DFT results

trigonal Hf<sub>2</sub>ZrSn<sub>2</sub>Se<sub>10</sub> in P-3m1, ε<sub>biax</sub> = +1% in the (0001) plane; HSE06+D3; theoretical band gap 1.2 eV
trigonal InGeP in P3m1; HSE06; theoretical band gap 0.0 eV
TiNi2Pt in P4/mmm, -1.5% biaxial strain in the (001) plane; r2SCAN; theoretical band gap 0.0 eV
MnFe3PtNi in Pm; BLYP; density of electronic states g(E) within roughly 0.2 eV on either side of the Fermi level 1.222 states/eV per atom; spin polarization near the Fermi level 13.52 %; maximum spin magnetic moment on a single atom 2.557 μB
monoclinic Pb<sub>4</sub>Zn<sub>2</sub>Se<sub>3</sub>Te<sub>3</sub> in C2/m; revM06; theoretical band gap 2.3 eV
trigonal WV<sub>2</sub>S<sub>2</sub>Se<sub>4</sub> in P3m1, in the ferromagnetic phase; rev-vdW-DF2; magnetic moment per atom 0.2 μB/atom
orthorhombic ordered In<sub>0.625</sub>Ga<sub>0.375</sub>As in Pmm2, ordered Pmm2 structure with 54% unlike-atom pairs; PBEsol; heat of formation -0.2 eV per atom
orthorhombic ordered Hf<sub>0.5</sub>Zr<sub>0.5</sub>Se<sub>5</sub> in Amm2, ε<sub>biax</sub> = -2.4% in the (001) plane; optPBE-vdW; theoretical band gap 0.0 eV
tetragonal germanium disulfide in I-42d, uniaxially strained by +3% along [001], zero transverse strain; HLE17; theoretical band gap 3.0 eV [observed: unstrained GeS2 (phase not stated): band gap 3.4 eV]
rhombohedral MgHg<sub>4</sub>S<sub>2</sub>Se<sub>3</sub> in R3m, using the MgCd<sub>4</sub>S<sub>2</sub>Se<sub>3</sub> cell parameters; HSE06; theoretical lowest direct band-gap energy E<sub>dir</sub> 0.384 eV
hexagonal Zr<sub>2</sub>Sn in P6<sub>3</sub>/mmc; AM05 (remark: doubtful: it includes the strain energy of another functional's geometry); heat of formation -0.5 eV per atom
tetragonal LaHgGa<sub>2</sub>Al<sub>4</sub> in P4/mmm; LDA; density of electronic states g(E) within roughly 0.2 eV on either side of the Fermi level 0.339 states/eV per atom
monoclinic Mg<sub>2</sub>Pb<sub>5</sub>S<sub>5</sub>Se<sub>2</sub> in Cm, uniaxial strain ∥ [010]: -2%; PBEsol; theoretical lowest direct band-gap energy E<sub>dir</sub> 0.613 eV
cubic zinc nitride fluoride in Fd-3m; HSE06; theoretical band gap 0.7 eV [observed: Zn2NF (phase not stated): band gap 2.8 eV]
monoclinic Zr<sub>2</sub>Ta<sub>2</sub>C<sub>3</sub> in C2/m, +4.5% shear deformation between [001] and [010]; PET-OMat-S (machine-learned potential); energy difference ΔE with respect to the unstrained lattice 12.33 meV per atom; stress in shear 6.339 GPa
rhombohedral LuSF in R-3m, +3.38% shear deformation between [0001] and [11-20]; r2SCAN; ε<sub>s</sub> 14
rhombohedral ZnCrF<sub>6</sub> in R-3; HISS; magnetic moment per atom 0.2 μB/atom
Pb2Ru2Dy in I4/mmm, No. 139; PBEsol; mean atomic volume 22 Å³/atom
fcc molybdenum; HSE03 (remark: doubtful: it includes the strain energy of another functional's geometry); ΔE vs. BCC 549.5 meV per atom
cubic SrVO3 in Pm-3m; LDA (remark: doubtful); mean atomic volume 11 Å³/atom [observed: volume 11.32 Å³/atom (diffraction)]
hexagonal YbPdAs in P-62m; r2SCAN (remark: doubtful: the pseudopotential, basis or grid may have caused an error); mass per unit volume 10.41 g/cc; average nearest-neighbor distance 2.731 angstrom; longest Pd bond length in the first coordination shell 3.266 angstrom
indium antimonide-I, ε<sub>biax</sub> = -1.6% in the (110) plane; TPSS; energy difference ΔE with respect to the unstrained lattice 5.105 meV per atom; mean in-plane normal stress in the tension-positive convention -1.245 GPa
rhombohedral Ga<sub>5</sub>Al<sub>2</sub>As<sub>5</sub>Sb<sub>2</sub> in R3m; r2SCAN; heat of formation -0.4 eV per atom
monoclinic RuCo<sub>2</sub>Ni in Cm, ε<sub>biax</sub> = +1.5% in the (010) plane; r2SCAN; density of electronic states g(E) within roughly 0.2 eV on either side of the Fermi level 1.022 states/eV per atom; Fermi velocity averaged over the Fermi surface 2.829 10⁵ m/s; spin polarization near the Fermi level -42.73 %; maximum spin magnetic moment on a single atom 1.962 μB
rhombohedral Ba<sub>2</sub>NCl in R-3m; PBEsol (remark: doubtful: two programs disagree under PBEsol); hole conductivity effective mass (directional harmonic mean) 1.563 m₀
monoclinic PbHgS<sub>2</sub> in C2/m; r2SCAN; average S-site bond length (6 nearest neighbors) 2.880 angstrom
tetragonal Nb<sub>2</sub>Fe<sub>3</sub>Al in P4/mmm; WC; theoretical band gap 0.0 eV
tetragonal Ta<sub>6</sub>PdAu in P4/mmm; PET-OMAD-S (machine-learned potential); C44 78.70 GPa; Poisson's ratio (Hill) 0.369
orthorhombic LaZn<sub>4</sub>Ga<sub>2</sub> in Cmmm, external pressure of 5 GPa; r2SCAN; density of electronic states g(E) within roughly 0.2 eV on either side of the Fermi level 0.284 states/eV per atom
Cu3AsTe4 in Pm; r2SCAN; mean atomic volume 27 Å³/atom
orthorhombic SNF<sub>3</sub> in Pnma; r2SCAN+D3(BJ); conduction-band effective mass 0.82 m₀
Nb4CoPt3Si4 in Pm; MACE-MPA-0 (machine-learned potential); mean atomic volume 15 Å³/atom